Computed values

Q: What does PBE0@PBE give for a (110) film of AlAs (about 14 Å thick)?
A: The computed smallest direct gap is 2.716 eV.

Task: estimate the HSE06@PBE result for the (10-10) surface of w-BN in P63mc (13.2 Å film).
Answer: computed smallest direct gap 6.215 eV
Measurements on BN (hexagonal (layered), P63/mmc) find a smallest direct gap of 6.42 eV (film, 300 K, photocurrent excitation spectroscopy).

Q: What does HSE03 give for the (010) surface of InScYN₃ in Imm2 (slab thickness = 7.0 Å)?
A: The computed smallest direct gap is 2.326 eV.

Task: estimate the HSE06@PBE result for the (112̄0) surface of wurtzite cadmium(II) telluride in P6₃mc (slab thickness = 4.6 Å).
Answer: computed smallest direct gap 2.972 eV
In the lab, CdTe (P63mc) shows a band gap of 1.47 eV (film, UV-Vis absorption).

Q: What does PBE0@PBE give for the (101̄0) surface of ZrSiC₂ in P6₃mc (slab thickness = 14.2 Å)?
A: The computed smallest direct gap is 1.366 eV.

Q: What does PBE0@PBE give for magnesium ditantalate in P4₂/mnm?
A: The computed smallest direct gap is 5.499 eV.
In the lab, it shows an optical gap of 4.28 eV (at an unstated temperature, from the absorption edge in transmission, on a single crystal).

Q: What does PBEsol0 give for the (001) surface of HfTiO4 in P2/c (7.6 Å film)?
A: The computed smallest direct gap is 4.796 eV.

Task: estimate the HSE06 result for the (112̄0) surface of ordered AlP₀.₅As₀.₂₅Sb₀.₂₅ in R3m (slab thickness = 8.1 Å).
Answer: computed smallest direct gap 1.926 eV

Q: What does LAK give for the (010) surface of ordered Hf₀.₅Zr₀.₅O₂ in P2₁/m (slab thickness = 7.1 Å)?
A: The computed smallest direct gap is 4.141 eV.

Q: What does HSE06@PBE give for the (001) surface of NaCl-type potassium iodide (slab thickness = 10.8 Å)?
A: The computed smallest direct gap is 4.808 eV.
In the lab, bulk KI (B1 (NaCl-type), Fm-3m) shows a band gap of 6.2 eV.

Task: estimate the PBE+D3 result for PbSb2O6-type CaSb2O6 in P-31m.
Answer: computed smallest direct gap 3.162 eV

Q: What does PBE give for the (111) surface of cubic diamond (carbon) (H-terminated 12.4 Å slab)?
A: The computed smallest direct gap is 2.723 eV.
When bulk C (Fd-3m) is measured, the smallest direct gap is 7.3 eV (ultraviolet reflectance with Kramers-Kronig analysis).

Task: estimate the LDA result for the (100) surface of potassium aluminium tetrafluoride in I4̄m2 (slab thickness = 7.3 Å).
Answer: computed smallest direct gap 6.197 eV

Task: estimate the PBE0@PBE result for the (112̄0) surface of lithium gallium disulfide in P3m1 (slab thickness = 7.6 Å).
Answer: computed smallest direct gap 3.856 eV
In the lab, bulk LiGaS2 (Pna21) shows a band gap of 3.93 eV (300 K, optical absorption).

Q: What does WC give for the (10-10) surface of Al6As5P in P31m (18.1 Å film)?
A: The computed smallest direct gap is 1.625 eV.

Q: What does HSE06@PBE give for a two-dimensional crystal of α-tin(II) selenide (4 layers thick)?
A: The computed smallest direct gap is 1.274 eV.
As measured, bulk SnSe (orthorhombic, Pnma) has a smallest direct gap of 1.2 eV (300 K).

Q: What does HSE06 give for the (110) surface of gamma-copper monochloride (slab thickness = 11.2 Å)?
A: The computed smallest direct gap is 3.191 eV.
As measured, bulk CuCl (F-43m) has a band gap of 3.4 eV.

Task: estimate the HSE06 result for the (001) surface of rutile SnO2 in P42/mnm (9.7 Å film).
Answer: computed smallest direct gap 1.986 eV
When SnO2 (P42/mnm) is measured, the band gap is 3.7 eV (n-type).

Task: estimate the vdW-DF-cx result for orthorhombic germanium(II) sulfide in Pnma.
Answer: computed smallest direct gap 1.104 eV
Experiment gives it a smallest direct gap of 1.6 eV (single crystal, room-temperature absorption).

Task: estimate the PBE result for the (010) surface of Cd₃SSe₂ in Imm2 (slab thickness = 19.1 Å).
Answer: computed smallest direct gap 1.019 eV

Q: What does HSE06@PBE give for a two-dimensional crystal of ordered InSe₀.₅S₀.₅ in P2₁/m (1L nanosheet)?
A: The computed smallest direct gap is 2.589 eV.

Q: What does PBEsol give for a (112̄0)-cut slab of GaInNAs (film thickness ~7 Å, plane indexed on the ordered lattice)?
A: The computed smallest direct gap is 0.467 eV.

Q: What does PBEsol+D3(BJ) give for a two-dimensional crystal of gallium monosulfide in R3̄m (1L nanosheet)?
A: The computed smallest direct gap is 2.785 eV.
Experiment gives GaS (3-layer polytype, R-3m) a band gap of 2.55 eV (film, room-temperature photoluminescence).

Task: estimate the PBE result for the (110) surface of zincblende gallium(III) antimonide in F4̄3m (slab thickness = 8.8 Å).
Answer: computed smallest direct gap 0.844 eV
In experiments on bulk GaSb (zinc blende, F-43m), the band gap is 0.72 eV (300 K, optical absorption).

Q: What does PBE give for the (010) surface of copper silver sulfide in Cmcm (slab thickness = 6.8 Å)?
A: The computed smallest direct gap is 1.345 eV.
Experiment gives bulk AgCuS (room-temperature orthorhombic (beta), Cmc21) a band gap of 1.25 eV (powder, 300 K, diffuse reflectance).

Task: estimate the HSE06@PBE result for rock-salt RbF in Fm-3m.
Answer: computed smallest direct gap 7.604 eV
As measured, it has a band gap of 10.0 eV (approximate value).

Task: estimate the HSE06 result for tetragonal hafnium dioxide.
Answer: computed smallest direct gap 6.396 eV
In the lab, HfO2 (monoclinic, P21/c) shows a smallest direct gap of 5.61 eV (powder, 300 K, diffuse reflectance).

Task: estimate the HSE06 result for the (110) surface of α-thorium(IV) silicate (slab thickness = 5.0 Å).
Answer: computed smallest direct gap 5.347 eV

Task: estimate the LDA result for a sheet of SnHfO3 in R-3 (2 layers).
Answer: computed smallest direct gap 3.373 eV

Q: What does HSE06@PBE give for the (112̄0) surface of ordered CdS₀.₅Se₀.₅ in P3m1 (slab thickness = 6.3 Å)?
A: The computed smallest direct gap is 2.739 eV.

Task: estimate the HSE06 result for a (001)-cut slab of zirconium oxide (slab thickness of about 8 Å).
Answer: computed smallest direct gap 5.519 eV

Task: estimate the HSE06 result for the (001) surface of sanmartinite (zinc tungsten oxide) (slab thickness = 5.0 Å).
Answer: computed smallest direct gap 5.457 eV